FeCr2S4 (C2/m), -2.4% biaxial strain in the (001) plane, other dimensions held / DFT-r2SCAN / min. optical phonon freq. at Γ (imag. as negative): 149.7 1/cm
TiSn2SSe5 (P3m1) / r2SCAN+rVV10 (remark: without LO-TO splitting) / highest optical phonon frequency at Γ: 331 1/cm
Ta2WRu3 (Amm2) / DFT-PBEsol / density of states within about 0.2 eV of the Fermi energy: 0.758 states/eV per atom / G_VRH: 88.78 GPa / aggregate Young's modulus Y (VRH): 240.8 GPa / free-carrier plasma energy averaged over all directions: 5.987 eV / directionally averaged resistivity–mean free path product: 7.511 10⁻¹⁶ Ω m² / Voigt-Reuss-Hill Poisson ratio ν_VRH: 0.356
ZrWCoSi2 (I-4m2), +3% biaxial strain in the (110) plane / r2SCAN+rVV10 / density of states within about 0.2 eV of the Fermi energy: 0.584 states/eV per atom / near-EF spin polarization: -14.33 % / maximum spin magnetic moment on a single atom: 1.688 μ_B / E_strain: 30.62 meV/atom / half-trace of the in-plane stress tensor (compression negative): 10.34 GPa
ScZr4Mg (Cmmm) / PET-MAD-S 1.6 (machine-learned potential) / min. optical phonon freq. at Γ (imag. as negative): 77.98 1/cm
Cs2SnCl4Br2 (I4/mmm) / MS-PBEl (remark: doubtful) / hole conductivity effective mass (directional harmonic mean): 2.271 m_e
SiO2 (Pna21) / DFT (LDA) / E_form: -3.14 eV/atom; vs observed: SiO2 (α): formation enthalpy = -910.7 kJ/mol (single crystal, 298.15 K, calorimetry)
NbV3Ni4 (I4mm) / DFT-HSE06 / calculated electronic band gap: 0.00 eV
CdZn2SSe2 (I-4m2) / PET-OMAD-S (machine-learned potential) (remark: without LO-TO splitting) / highest optical phonon frequency at Γ: 283 1/cm
CO2 (Pna21) / DFT-PBEsol / atomic volume: 7.5 Å³ per atom; vs observed: CO2 (Pa-3): volume = 14.82 Å³/atom (150 K, diffraction)
Sr4AsBiO (I4mm), on the lattice of Sr4PBiO / DFT-HSE06 / calculated electronic band gap: 1.69 eV
Cd5SSe2Te2 (R3m) / r2SCAN+SOC (remark: doubtful: it includes the strain energy of another functional's geometry) / E_form: -0.54 eV/atom
AuCd-type MoIr, -3% uniaxial strain along [001], other dimensions held / DFT-PBEsol / min. optical phonon freq. at Γ (imag. as negative): 108.8 1/cm
Ag2CdSiSe4 (Pmn21) / DFT-PBEsol / B0: 55 GPa
Sn5GeSi3C (Cm) / HSE12 / calculated electronic band gap: 0.00 eV
CdHgZn2S4 (I-4) / PET-OMAD-S (machine-learned potential) / G_VRH: 24.34 GPa / aggregate Young's modulus Y (VRH): 65.18 GPa / elastic stiffness coefficient c11: 87.33 GPa / elastic stiffness coefficient c12: 58.63 GPa / elastic stiffness coefficient c13: 57.71 GPa / elastic stiffness coefficient c33: 84.38 GPa
RbBrF2 (P63/mmc) / DFT-r2SCAN / atomic volume: 27.0 Å³ per atom
Ge8SiC (Imm2), -3.6% biaxial strain in the (001) plane / PET-OMAD-S (machine-learned potential) / atomic volume: 19.1 Å³ per atom
TaPt2 (Immm), at 3 GPa / HSEsol / calculated electronic band gap: 0.00 eV
NaLiPdF6 (P312) / SevenNet-0 (machine-learned potential) / min. optical phonon freq. at Γ (imag. as negative): 110.7 1/cm
TlIn2H3F6 (C2/m) / DFT (LDA) (remark: doubtful) / hole conductivity effective mass (directional harmonic mean): 2.057 m_e
zincblende BP / GFN1-xTB (tight binding) (remark: without LO-TO splitting) / highest optical phonon frequency at Γ: 783 1/cm; vs observed: highest zone-centre phonon = 794 cm⁻¹ (zinc blende, 300 K, Raman scattering)
CsRbH2I4 (I422) / PET-OMat-S (machine-learned potential) / E_form: -0.89 eV/atom
PbSnTe2 (R3m) / SevenNet-0 (machine-learned potential) / atomic volume: 34.7 Å³ per atom
Rh4SbAs3Se4 (R3) / DFT-HSE06 / E_form: -0.78 eV/atom
Ru2N (Pnnm) / DFT-HSE06 / calculated electronic band gap: 0.00 eV
Sr3TiAl2O9 (P-3m1), -0.5% biaxial strain in the (0001) plane / MACE-MPA-0 (machine-learned potential) (remark: without LO-TO splitting) / highest optical phonon frequency at Γ: 681 1/cm
HfTiCu (I4mm) / DFT-r2SCAN / E_form: -0.12 eV/atom
TaPd2Al (P4/mmm), +2% biaxial strain in the (001) plane / DFT-r2SCAN / density of states within about 0.2 eV of the Fermi energy: 0.590 states/eV per atom / Fermi-surface average of vF: 5.475 10⁵ m/s / E_strain: 7.096 meV/atom / half-trace of the in-plane stress tensor (compression negative): 3.544 GPa
Ga4TeSeS2 (Cm) / r2SCAN+D3(BJ) / calculated electronic band gap: 1.35 eV
LiNbOsSi (F-43m) / PBEsol+DMFT / largest persistent d-electron local moment in the paramagnet: 0.000 μ_B / max. d-shell μ_inst: 1.676 μ_B
InAuSb2 (P3m1) / BLYP / atomic volume: 35.7 Å³ per atom